DFT results

With r2SCANh+SOC, we obtain for PbThCs2SeS3 (No. 6) an atomic volume of 33.1 Å³/atom. Calculations on PbZr2HfO8 (No. 121) (at 2.5 GPa) with DFT-PBEsol yield an atomic volume of 11.4 Å³/atom. Calculations on Ag7Ir (No. 225) (biaxial ε∥ = +1.5%, (001) plane) with DFT-PBEsol yield a density of states within about 0.2 eV of the Fermi energy of 0.409 states/eV per atom, an E_strained − E_unstrained of 2.287 meV atom⁻¹ and a half-trace of the in-plane stress tensor (compression negative) of 1.417 GPa. Calculations on SnMoS2Te2 (No. 5) with PET-OMat-S (machine-learned potential) yield an E_form of -0.20 eV/atom. With DFT (r2SCAN), we obtain for Ti4GaGe (P-6m2) (remark: without LO-TO splitting) an ω_max(Γ) of 313 cm^-1. Calculations on 1T-cobalt ditelluride with rMS-RPBEl yield an atomic volume of 22.2 Å³/atom. Measurements on CoTe2 (Pnnm) find a volume of 21.60 Å³/atom (diffraction). Calculations on GaAl3Zn2O8 (No. 166) with DFT-PBEsol yield a Hill shear modulus of 97.71 GPa, a polycrystalline Young's modulus (Hill) of 251.7 GPa, an ω_max(Γ) of the simulation cell of 731.5 cm^-1, an enthalpy of mixing ΔH_mix from the Fd-3m end members ZnGa2O4 and ZnAl2O4 of 5.363 meV atom⁻¹, a Poisson's ratio (Hill) of 0.288 and a longitudinal sound velocity vl (polycrystalline) of 8.087 km/s. Calculations on MoW3Si8 (No. 123) with PBEsol+DMFT yield a long-time d-shell moment in the paramagnet (maximum over sites) of 0.007 Bohr magnetons, a maximum equal-time d-shell moment of 1.660 Bohr magnetons and a quasiparticle mass enhancement 1/Z of 1.016. With DFT-PBEsol, we obtain for Ti2Ta4C3 (No. 157) an E_form of -0.66 eV/atom. With DFT (LDA), we obtain for Sb3AlNAs3 (No. 8) an atomic volume of 23.7 Å³/atom. Calculations on Ga4Mg2Ca (No. 139) with hybrid DFT (HSE06) (remark: doubtful: the k-mesh, or the interpolation on it, may be too coarse) yield a density of states within about 0.2 eV of the Fermi energy of 0.365 states/eV per atom. Calculations on TaZnNO2 (No. 140) with mBEEF yield an E_form of -1.45 eV/atom.